Simulation summary

compound & space group & system & lab value & functional & remark & result \\
\hline
fcc Ca & Fm-3m & - & bulk modulus = 17.6 GPa & r²SCAN0 & - & bulk modulus B0 17 GPa \\
cubic Ni₃Si & #221 & - & - & rev-vdW-DF2 & - & elastic stiffness constant C33 320 GPa; elastic stiffness constant C44 132 GPa; elastic stiffness constant C66 132 GPa \\
tetragonal Ni₃P & - & - & volume = 10.98 Å³/atom (diffraction) & MACE-MPA-0 (a learned potential that was trained on PBE), at its own relaxed structure and not DFT's & - & cell volume per atom 11.0 Å^3/atom \\
Pt2Al3 & P-3m1 & - & - & revPBE & - & cell volume per atom 16.5 Å^3/atom \\
orthorhombic PdS₂ & - & - & a = 5.46, b = 5.541, c = 7.531 Å (powder, on the paper's own axes) & DFT (PBE) & - & a-axis length 5.492 Å; b 5.585 Å; length of lattice vector c 8.806 Å \\
B2 IrSc & - & - & formation enthalpy = -180 kJ/mol (give or take 0.031, by direct synthesis calorimetry) & optB88-vdW & - & formation enthalpy -1.14 eV atom⁻¹ \\
rock-salt BrRb & #225 & - & bulk modulus = 13 GPa (NaCl structure, 298 K, adiabatic) & rev-vdW-DF2 & - & bulk modulus B0 14 GPa \\
hexagonal Sc3In & P63/mmc & - & a = 6.421, c = 5.183 Å (D0_19) & r²SCAN+D3 & - & a-axis length 6.358 Å; length of lattice vector c 5.180 Å \\
orthorhombic Br₃CsPb & #62 & - & volume = 39.83 Å³/atom (diffraction) & r²SCANh & - & cell volume per atom 40.5 Å^3/atom \\
monoclinic NdO₄P & - & - & b = 6.95 Å (diffraction, on the paper's own axes) & rev-vdW-DF2 & - & a-axis length 6.421 Å; b 6.986 Å; length of lattice vector c 8.159 Å; angle between the a and c axes 126.25 degrees \\
Nd4InSbS9 & P43212 & on the r2SCAN structure & Nd4InSbS9 (tetragonal): band gap = 2.12 eV & B3LYP & 4f levels left out & calculated band gap 3.54 eV \\
monoclinic TlGaSe2 & C2/c & - & a = 10.772, b = 10.771, c = 15.636 Å (monoclinic layered, literature crystal structure, on the paper's own axes) & optB88-vdW & - & a-axis length 10.902 Å; b 10.904 Å; length of lattice vector c 15.822 Å; angle between the a and c axes 102.13 degrees \\
CaMg2 & P63/mmc & - & volume = 28.62 Å³/atom (diffraction) & MACE-MPA-0 (a learned potential that was trained on PBE), at its own relaxed structure and not DFT's & - & cell volume per atom 28.4 Å^3/atom \\
tetragonal BiBrO & #129 & - & a = 3.928, c = 8.116 Å (tetragonal) & PBE+D3 & - & a-axis length 3.935 Å; length of lattice vector c 8.141 Å \\
Ta4AlC3 & P63/mmc & - & - & vdW-DF-cx & - & formation enthalpy -0.59 eV atom⁻¹ \\
A15 IrV₃ & - & - & a = 4.788 Å (A15) & revPBE+D3 & - & a-axis length 4.698 Å \\